| Formula | Symmetry | System | Method | Remark | Result | observed |
|---|---|---|---|---|---|---|
| Ti7Mn8Ga | No. 160 | - | r2SCAN | - | bulk elastic modulus 32 GPa | - |
| Li3Ni2RuO6 | No. 5 | - | r2SCAN+U | - | bulk elastic modulus 137 GPa | - |
| Co2Pd6B | Fm-3m | - | r2SCAN | - | G 54 GPa; Young modulus 147 GPa | - |
| IrZn2Sb | No. 166 | - | r2SCAN+rVV10 | - | crystallographic density Dx 10.13 g cm⁻³; E_hull (compound itself excluded from the hull) 184 meV atom⁻¹; cohesive energy Ec 3.57 eV/atom; Fermi-level density of states 0.22 per eV per atom | - |
| LaCrCoSi2 | No. 129 | (102)-oriented surface | r2SCAN | - | E_vac − EF 3.94 eV | - |
| KCN | No. 9 | - | r2SCAN | - | net magnetic moment μ 0.00 μB/atom | - |
| Sr3GaSb3 | No. 14 | ISPIN = 1 | r2SCAN | - | volume 34.1 Å³ per atom | Sr3GaSb3 (P21/c): volume 33.64 Å³/atom (diffraction) |
| Co3CuAl4 | No. 229 | (110)-oriented surface | r2SCAN | - | specific surface energy 1.94 J m⁻² | - |
| Mg3Be2(CN2)5 | No. 12 | (010)-oriented surface | r2SCAN | - | specific surface energy 0.40 J m⁻² | - |
| K6MgSi8 | No. 19 | - | r2SCAN | - | crystallographic density Dx 1.65 g cm⁻³; E_hull (compound itself excluded from the hull) 40 meV atom⁻¹; cohesive energy Ec 3.04 eV/atom | - |
| Fe2PdAg | No. 123 | - | r2SCAN | the magnetic order is undecided | max. atomic moment 3.25 Bohr magnetons; μ_0M_s 0.62 T; absolute spin polarisation at the Fermi level 13 %; E(lowest non-FM order) − E(FM) -1 meV per magnetic atom | - |
| SmCrS3 | No. 62 | - | r2SCAN | 4f moments left out | net magnetic moment μ 0.00 μB/atom | - |
| Cu4PdAl5O10 | No. 166 | - | r2SCAN | - | net magnetic moment μ 0.00 μB/atom | - |
| XeBr2 | No. 51 | - | r2SCAN+rVV10 | - | enthalpy of formation -0.04 eV/atom | - |
| Cr2NiIn | No. 12 | - | r2SCAN | - | enthalpy of formation -0.08 eV/atom | - |
| InSb | No. 166 | - | r2SCAN+rVV10 | - | volume 35.0 Å³ per atom | InSb (F-43m): volume 33.98 Å³/atom (diffraction) |
| Si3S7 | No. 2 | - | r2SCAN+rVV10 | - | enthalpy of formation -0.64 eV/atom | - |
| Re5Os4B | No. 194 | - | r2SCAN | - | bulk elastic modulus 402 GPa | - |
| Mn5Fe | No. 12 | - | r2SCAN | - | enthalpy of formation 0.02 eV/atom | - |
| C14 ZrAl2 | No. 194 | - | PBEsol | - | crystallographic density Dx 4.64 g cm⁻³; Fermi-level density of states 0.36 per eV per atom | density 4.56 g/cm³ (C14, MgZn2 type Laves phase, calculated from X-ray cell) |
| hexagonal LiI | - | - | HSE06 | - | calculated minimum direct energy gap 5.40 eV | LiI (P63mc): optical gap 6.12 eV (film, exciton spectrum) |
| BaZnSb2 | I4/mmm | - | r2SCAN | - | volume 30.3 Å³ per atom | - |
| CuPtO2 | I4122 | - | r2SCAN+U | - | max. atomic moment 0.64 Bohr magnetons; μ_0M_s 0.00 T; E(lowest non-FM order) − E(FM) -13 meV per magnetic atom | - |
| Ag2RuCO2F6 | P-1 | - | r2SCAN | - | enthalpy of formation -1.57 eV/atom | - |